When Cu₇V₆O₁₉ in P-1 is calculated with r²SCAN+U, the cell volume per atom is 10.7 Å³/atom. We ran r2SCAN meta-GGA on Ir₂ZrSi in Cmcm and found that its cell volume per atom is 15.5 Å³/atom. We ran r2SCAN meta-GGA on MgPt₂Se₆ in C2/m (NSP calculation) and found that its cell volume per atom is 21.8 Å³/atom. We ran r²SCAN+rVV10 on orthorhombic disilver chromate and found that its cell volume per atom is 13.4 Å³/atom. Experimentally, it has a volume of 13.99 Å³/atom (diffraction). We ran r2SCAN meta-GGA on Ba₃GaN₃ in P6₃/m and found that its cell volume per atom is 22.9 Å³/atom. We ran r2SCAN meta-GGA on K₃SbTe₃ in P2₁3 and found that its cell volume per atom is 40.9 Å³/atom. As measured, K3SbTe3 (P213) has a volume of 40.09 Å³/atom (diffraction). We ran vdW-DF3-opt2 on SrRhBe in P4/nmm and found that its cell volume per atom is 23.7 Å³/atom. When alpha-ferric fluoride is calculated with r²SCAN+U, the cell volume per atom is 12.8 Å³/atom. In the lab, it shows a volume of 12.98 Å³/atom (diffraction). We ran r2SCAN meta-GGA on LaTi₄Se₈ in R-3m and found that its cell volume per atom is 25.1 Å³/atom. When triiron silicide in I-42m is calculated with r2SCAN meta-GGA, the cell volume per atom is 11.8 Å³/atom. As measured, Fe3Si (Fm-3m) has a volume of 11.24 Å³/atom (diffraction). We ran r²SCAN+U on CsCuO in Cmcm and found that its cell volume per atom is 25.9 Å³/atom. In the lab, it shows a volume of 25.60 Å³/atom (diffraction). When Pr3In2Sn3 in Cmcm is calculated with r2SCAN meta-GGA, the cell volume per atom is 28.2 Å³/atom. We ran r2SCAN meta-GGA on Hf₃RhO in Cmcm and found that its cell volume per atom is 16.2 Å³/atom. When α-hydrogen iodate is calculated with HSE06+D3, the cell volume per atom is 12.2 Å³/atom. Experiment gives it a volume of 12.59 Å³/atom (diffraction). We ran r2SCAN meta-GGA on Ti₂Co₆C in Fm-3m and found that its cell volume per atom is 10.5 Å³/atom. When NaAg8Al4 in I4/mmm is calculated with r2SCAN meta-GGA, the cell volume per atom is 17.6 Å³/atom. When CaAgZn in Pnma is calculated with r2SCAN meta-GGA, the cell volume per atom is 21.8 Å³/atom. We ran r2SCAN meta-GGA on Zr6FeTe2 in P-62m and found that its cell volume per atom is 21.4 Å³/atom. When Mn₃FeRh₂As₃ in Amm2 is calculated with r2SCAN meta-GGA, the cell volume per atom is 14.8 Å³/atom. We ran r²SCAN+U on In3VO6 in Ibca and found that its cell volume per atom is 12.4 Å³/atom. When CoSb2-type iridium dinitride is calculated with r2SCAN meta-GGA, the cell volume per atom is 9.2 Å³/atom. When K₃Cd₂SbO₆ in C2/m is calculated with r2SCAN meta-GGA, the cell volume per atom is 14.7 Å³/atom. When Na3LaO3 in P-31m is calculated with HSE06 hybrid DFT, the cell volume per atom is 15.7 Å³/atom. When Y₃Ge₇ in Cmmm is calculated with r2SCAN meta-GGA, the cell volume per atom is 20.7 Å³/atom. We ran r2SCAN meta-GGA on distorted infinite-layer CaFeO₂ and found that its cell volume per atom is 12.5 Å³/atom. When CaFeO2 (P4/mmm) is measured, the volume is 12.69 Å³/atom (diffraction). When Ce2ZnSb4 in P-4m2 is calculated with r2SCAN meta-GGA, the cell volume per atom is 28.0 Å³/atom. When elemental phosphorus in P6₃/mmc is calculated with r²SCAN+D4, the cell volume per atom is 24.5 Å³/atom. Measurements on P (Cmce) find a volume of 19.03 Å³/atom (293 K, diffraction). We ran HSE06 hybrid DFT on K₂HgO₂ in I4/mmm and found that its cell volume per atom is 21.8 Å³/atom. When it is measured, the volume is 21.47 Å³/atom (diffraction). We ran r2SCAN meta-GGA on D019 Fe₃Ga and found that its cell volume per atom is 12.2 Å³/atom. Measurements on Fe3Ga (Pm-3m) find a volume of 12.45 Å³/atom (diffraction). When Co₃Cr₄(PO₄)₆ in P-1 is calculated with r²SCAN+rVV10, the cell volume per atom is 10.7 Å³/atom. In experiments on Co3Cr4(PO4)6 (P-1), the volume is 10.71 Å³/atom (diffraction). When MgMoF₆ in R-3 is calculated with r²SCAN+U, the cell volume per atom is 13.3 Å³/atom. We ran r2SCAN meta-GGA on Pd₆Ag₃Ge in P2₁/m and found that its cell volume per atom is 15.7 Å³/atom.